Calculated properties

Formula & Space group & System & Theory & Calculated smallest valence-to-conduction band gap at the same k-point [eV] & measured \\
\hline
monoclinic In$_2$Ga$_3$Al$_3$N$_8$ & Pm, monoclinic & (001)-plane biaxial strain: -1% & PBEsol+D3(BJ) & 1.109 & - \\
cubic Ba$_2$TiSnO$_6$ & Fm$\bar{3}$m, cubic & at 8 gigapascals & rSCAN & 3.659 & - \\
PbSe & - & sheet, +2.4% biaxial strain in its plane & HSEsol & 1.901 & - \\
trigonal WMoSe$_4$ & P$\bar{3}$m1, trigonal & ε_[11$\bar{2}$0] = -1%, uniaxial & PBE+D3(BJ) & 1.358 & unstrained WMoSe4 (alloy, P63/mmc): smallest direct gap = 1.6 eV (80 K, reflectance) \\
tetragonal ScInN$_2$ & P4/mmm, tetragonal & - & PBE & 1.107 & - \\
OsSnSe & Pmn21 & on the lattice of OsSnS & HSE06@PBE & 1.559 & - \\
Lu2O3 & P6/mmm & - & revPBE & 2.300 & Lu2O3 (Ia-3): band gap = 5.5 eV \\
CdZnS2 & Cm & +1.8% shear strain between [100] and [010] & GLLB-SC & 2.866 & - \\
tetragonal WMoO$_6$ & P4cc, tetragonal & (001)-plane biaxial strain: -2.25% & PBE0@PBE & 3.256 & - \\
trigonal GeSi$_5$ & P3m1, trigonal & uniaxial [0001] strain of +2%, laterally clamped & HSE06@PBE & 1.894 & - \\
orthorhombic SnSiO$_4$ & Cmmm, orthorhombic & (001)-plane biaxial strain: -0.75% & HSE06@PBE & 3.788 & - \\
cubic K$_2$SeBr$_6$ & Fm$\bar{3}$m, cubic & - & PBE0 & 3.437 & - \\
monoclinic WO3 & P21/c & - & LDA & 1.183 & smallest direct gap = 3.5 eV (direct optical gap, photoelectrochemical) \\
GaAlN2 & Cm & - & HSE06@PBE & 4.245 & - \\
cubic AlP & - & (110)-plane biaxial strain: -3% & PBE & 3.078 & unstrained AlP (zincblende, F-43m): smallest direct gap = 3.62 eV (298 K) \\
Ag3CuI4 & P-43m & +2.4% biaxial strain in the (110) plane & HSE03 & 2.151 & - \\
monoclinic LaB$_3$O$_6$ & C2, monoclinic & - & vdW-DF2 & 4.273 & - \\
cubic KTaO$_3$ & - & (001)-plane biaxial strain: -2.4% & SCAN & 3.263 & unstrained KTaO3 (Pm-3m): smallest direct gap = 4.35 eV (single crystal, spectroscopic ellipsometry) \\
Hf3N2O3 & Cmcm & at 8 GPa & PBE0@PBE & 5.600 & - \\
monoclinic Pb$_3$ZrTi$_2$O$_9$ & Cm, monoclinic & - & LDA & 2.468 & - \\
trigonal InAlAsP & P3m1, trigonal & - & HSE06 & 1.419 & - \\
CdHgZn3Te5 & Cm & +2% uniaxial strain along [001] & HSE06@PBE & 1.385 & - \\
gamma-CuCl & - & ε_[001] = -1%, uniaxial & GW (G0W0@PBE) & 1.678 & unstrained CuCl (F-43m): band gap = 3.4 eV \\
HfZr3O8 & P1 & - & PBE0@PBE & 6.401 & - \\
TiPtS$_2$Se$_2$ & - & nanosheet & HSE06 & 0.811 & - \\
tetragonal CaSrTi$_2$O$_6$ & P4/mmm, tetragonal & at 3 gigapascals & PBE & 2.132 & - \\
alpha-GeTe & R3m, rhombohedral & - & HSE06 & 0.741 & - \\
orthorhombic Al$_4$PAs$_2$Sb & Pmm2, orthorhombic & (001)-plane biaxial strain: +3% & HSE06@PBE & 1.475 & - \\
GeS & - & nanosheet, +2.4% in-plane biaxial strain & PBE0@PBE & 3.359 & - \\
Y2ZnO4 & R3m & -4.5% biaxial strain in the (11-20) plane & PBE & 2.439 & - \\
GeSi3 & R3m & +1.2% biaxial strain in the (0001) plane & PBE0 & 2.146 & - \\
GeBiSbTe4 & - & 2D sheet, biaxial in-plane strain ε = -1% & WC & 0.641 & - \\